formula & space group & case & theory & atomic volume [Å³/atom] & expt. \\
\hline
Co & P4132 & -3.6% biaxial strain in the (001) plane & MACE-MPA-0 (machine-learned potential) & 10.7 & unstrained Co (Fm-3m): volume 11.17 Å³/atom (diffraction) \\
boron(III) chloride & P6$_3$/m & at 8 GPa & PBEsol+D3 & 17.3 & - \\
ZrCu$_2$Sb & P6$_3$/mmc & - & HSE06 & 17.2 & - \\
Pd$_6$PbSb & C2/m & P4/mmm order & PBEsol & 16.1 & - \\
Ga3B3As4Sb2 & P3m1 & -3.6% biaxial strain in the (0001) plane & r2SCAN & 18.8 & - \\
C24H10F24N10Ir2 & P-1 & - & rVV10 & 12.1 & - \\
metallic rhodium & R$\bar{3}$m & at 4.5 GPa & GFN1-xTB (tight binding) & 14.0 & Rh (Fm-3m) at ambient pressure: volume 13.75 Å³/atom (diffraction) \\
Ba$_3$OS$_2$ & P$\bar{3}$m1 & P3m1 order with 33% unlike pairs & r2SCAN & 28.7 & - \\
Hf4AuHgC2 & P-6m2 & - & r2SCAN & 16.7 & - \\
Ba$_2$DyBiO$_6$ & Fm$\bar{3}$m & at 6 GPa & PET-OMat-S (machine-learned potential) & 15.8 & Ba2DyBiO6 (Fm-3m) at ambient pressure: volume 15.81 Å³/atom (diffraction) \\
AgCo$_2$Sn$_4$ & R$\bar{3}$m & - & r2SCAN & 19.6 & - \\
MgGeO3 & P21/m & -1.5% uniaxial strain along [010] & rev-vdW-DF2 & 12.1 & unstrained MgGeO3 (C2/c): volume 10.88 Å³/atom (293 K, diffraction) \\